PBEsol run on WMo3C4 (space group Imm2) finished: V/N = 10.2 Å3/atom
HSE06@PBE run on Ga3Al2P2As3 (space group Imm2) finished: calculated direct band gap = 2.019 eV
GW (G0W0 from PBEsol) run on 3C-GeC finished: calculated direct band gap = 4.357 eV
LDA run on rutile ZnF2 (space group P42/mnm), +3% uniaxial strain along [001], other dimensions held (remark: doubtful) finished: reciprocal of the direction-averaged inverse hole effective mass = 3.089 m_e
PBEsol run on hexagonal HfB2 finished: cell parameter a = 3.126 angstrom, c lattice constant = 3.450 angstrom, crystallographic density D_x = 11.38 g cm⁻³, average nearest-neighbor distance = 2.035 angstrom, shortest bond length from B to its first coordination sphere = 1.805 angstrom, longest B–X distance (X = first-shell neighbor) = 1.805 angstrom; vs experiment: a = 3.141 Å (hexagonal), density 11.1 g/cm³
HSE06 run on rubidium zirconium selenide Rb4ZrSe4 (space group P-43m), at the lattice parameters of Rb4TiSe4 finished: calculated direct band gap = 3.766 eV
MACE-MPA-0+D3(BJ) (machine-learned potential) run on barium aluminum hafnium oxide BaAl2HfO6 (space group P4/mmm) (remark: without LO-TO splitting) finished: top zone-centre optical mode = 859 cm^-1
PBEsol run on gallium aluminum phosphide Ga2AlP3 (space group I-4m2), +0.75% biaxial strain parallel to (001) finished: cell parameter a = 3.883 angstrom, c lattice constant = 16.21 angstrom, crystallographic density D_x = 3.523 g cm⁻³, average nearest-neighbor distance = 2.365 angstrom, shortest bond length from Ga to its first coordination sphere = 2.363 angstrom, longest Ga–X distance (X = first-shell neighbor) = 2.366 angstrom
PBEsol run on nickel aluminum fluoride NiAlF5 (space group C2/m), -1.6% biaxial strain parallel to (001) finished: longest Al–X distance (X = first-shell neighbor) = 1.825 angstrom, ε_zz (z normal to the (001) plane) = 0.340 %
GFN1-xTB (tight binding) run on gallium nitride GaN finished: G_VRH = 52.91 GPa, isotropic Young's modulus in the Voigt–Reuss–Hill (VRH) scheme = 134.4 GPa, C11 = 175.6 GPa, C12 = 64.42 GPa, C13 = 49.37 GPa, C33 = 201.1 GPa; vs experiment: shear modulus 118 GPa, Young's modulus 295 GPa (nanoindentation), C11 360.7 GPa (wurtzite, 0 K, antenna-transmission acoustic resonance), C12 145 GPa (298 K), C13 106 GPa (wurtzite), C33 398 GPa (wurtzite)
PBE run on indium gallium aluminum antimonide In2GaAlSb4 (space group Fmm2), +0.75% biaxial strain parallel to (001) finished: longest Al–X distance (X = first-shell neighbor) = 2.730 angstrom, ε_zz (z normal to the (001) plane) = -0.779 %
LDA run on AlP (space group P63mc), at 10 GPa finished: V/N = 18.4 Å3/atom
PET-OMat-S (machine-learned potential) run on tin silicide Sn5Si3 (space group P-43m) finished: lowest optical-branch frequency at the BZ center (negative for an imaginary mode) = 53.57 cm^-1
PBEsol run on Ru5Ir (space group P-6m2) finished: electronic density of states near the Fermi level (within about 0.2 eV) = 0.808 states/eV per atom
LDA run on B1 AgCl, ε_biax = +1% in the (001) plane, all other strains zero finished: reciprocal of the direction-averaged inverse hole effective mass = 0.606 m_e, E_strained − E_unstrained = 1.588 meV atom⁻¹, average in-plane stress (tensile positive) = 1.401 GPa
LDA run on NbSeTe (space group P-6m2), shear strain of +0.75% between the [11-20] and [0001] directions finished: electronic density of states near the Fermi level (within about 0.2 eV) = 1.067 states/eV per atom